DFT results

SnSiTe (P4/nmm), +2.4% biaxial strain in (001), no Poisson relaxation by r2SCAN+rVV10 => average nearest-neighbour interatomic distance 2.934 angstrom, shortest Te nearest-neighbour distance 3.050 angstrom, d$_{max}$ from Te to its first coordination shell 3.050 angstrom
GeSi2N4 (Pm), -0.8% biaxial strain in the (001) plane by GGA-PBE => lattice parameter a 7.740 angstrom, b 2.962 angstrom, unit-cell parameter c 7.835 angstrom, ρ$_{calc}$ 3.926 g cm⁻³, average nearest-neighbour interatomic distance 1.759 angstrom, shortest Si nearest-neighbour distance 1.726 angstrom
Al8Se5S3 (Pm) by PBE+D3(BJ) => average nearest-neighbor distance at the 4-coordinate Al site 2.441 angstrom
GeZrO$_4$ (P$\bar{4}$m2) by HSE06@PBE => calculated minimum vertical band gap 2.335 eV
Ga$_2$S$_2$Te (I4/mmm) by GGA-PBEsol => formation energy from the elements -0.13 eV atom⁻¹
Pb2SnTiO6 (P4mm) by HSEsol => calculated band-gap energy 3.24 eV
Sr2RuSnO6 (I4/m) by LDA (VWN) => electronic density of states near the Fermi level (within about 0.2 eV) 0.503 states/eV per atom, spin polarization around the Fermi energy -95.69 %, maximum site-projected spin moment 1.189 μB
half-Heusler LiZnAs by MACE-MPA-0 (machine-learned potential) => longitudinal sound speed in the polycrystalline material 4.766 km s⁻¹, aggregate shear-wave velocity V$_S$ 2.667 km s⁻¹, Debye temperature from elastic constants 337.9 K
zinc blende CdTe by GGA-PBEsol => mean atomic volume 33.9 Å³/atom [experiment: volume 34.01 Å³/atom (diffraction)]
GaAlO$_3$ (Imma) by HSE06@PBE => calculated band-gap energy 3.81 eV [experiment: GaAlO3 (alloy, R-3c): band gap 6.45 eV (film, XPS energy-loss onset)]
ordered Nb$_{0.5}$Ta$_{0.5}$C (P4/mmm) by SevenNet-l3i5 (machine-learned potential) (remark: without LO-TO splitting) => maximum zone-center phonon frequency (no LO-TO splitting) 528 cm⁻¹
Ga$_3$Al$_4$As$_7$ (R3m), R3m-type order, 43% pairs of dissimilar atoms by PBE+D3(BJ) (remark: doubtful: it includes the strain energy of another functional's geometry) => energy per atom referenced to the R3m-ordered phase with 29% unlike pairs 0.530 meV atom⁻¹
Sn$_2$PtS$_4$Se$_2$, free-standing 2D crystal, -1.6% in-plane biaxial strain by PET-MAD-S 1.6 (machine-learned potential) (remark: without LO-TO splitting) => maximum zone-center phonon frequency (no LO-TO splitting) 324 cm⁻¹
ScGaO3 (R3c) by GGA-PBE => formation energy from the elements -2.64 eV atom⁻¹
MnPtTe$_2$ (P$\bar{3}$m1), uniaxial strain ∥ [11$\bar{2}$0]: +1.5%, transverse dimensions constant by GGA-PBE => electronic density of states near the Fermi level (within about 0.4 eV) 0.653 states/eV per atom, maximum site-projected spin moment 3.647 μB, energy relative to the unstrained structure 1.401 meV atom⁻¹, uniaxial stress σ (positive in tension) 1.338 GPa
zinc blende CuCl (F$\bar{4}$3m), ε_[110] = +3%, uniaxial by GFN1-xTB (tight binding) => energy relative to the unstrained structure 2.218 meV atom⁻¹, uniaxial stress σ (positive in tension) 1.164 GPa